Simulation summary

Calculations on SiGe3N4O2 (P1) with DFT-PBEsol yield a CBM effective mass of 0.37 m_e.
With WC, we obtain for body-centered cubic K(001) (5.2 Å thick film) (remark: doubtful) an electronic density of states near the Fermi level (within about 0.2 eV) of 0.881 states/eV per atom.
Experiment gives PbO (P4/nmm) a band gap of 1.94 eV (300 K, optical absorption). With r2SCAN+rVV10, we obtain for orthorhombic PbO (Pmn2_1) a computed bandgap energy of 2.03 eV.
Calculations on monoclinic ordered Ge0.5Si0.5O2(100) (P2_1) (8.8 Å thick film) with RPBE yield an electron affinity of 5.19 eV.
Calculations on the (110) surface of LiAsSe2 (C2/m) (10.8 Å film) with PBE+D3 (remark: doubtful: it includes the strain energy of another functional's geometry) yield a surface formation energy of 0.27 J/m2.
Calculations on trigonal CdHgSTe (P3m1) with PET-OMAD-S (machine-learned potential) yield a V/N of 29.6 Å³/atom.
With revPBE+D3(BJ), we obtain for trigonal ordered InP0.5Sb0.5 (P3m1) a computed bandgap energy of 0.00 eV.
Calculations on orthorhombic Ni3RhCu2Al2 (Fmm2) with PET-OMat-S (machine-learned potential) yield an E_f of -0.27 eV/atom.
With DFT-PBE, we obtain for trigonal Ge3C (P3m1) an electronic density of states near the Fermi level (within about 0.2 eV) of 0.178 states/eV per atom and an avg. Fermi velocity v_F of 4.304 10⁵ m/s.
Calculations on cubic PdAs2 (Pa-3) with DFT-PBEsol yield an electronic density of states near the Fermi level (within about 0.4 eV) of 0.283 states/eV per atom.
Experimentally, Si0.5Ge0.5 (alloy, amorphous) has an optical gap of 1.45 eV (film, hydrogenated a-Si,Ge:H, about 50 at.% Ge, glow discharge, Tauc plot). With PBE0, we obtain for wurtzite Si0.5Ge0.5 a computed bandgap energy of 1.67 eV.
With revPBE, we obtain for neutral Ti on the W site in tetragonal TiWAl6 (P4/mmm) (32-atom supercell, referenced to the pure elements) (remark: doubtful: it includes the strain energy of another functional's geometry) an E_form of -1.24 eV.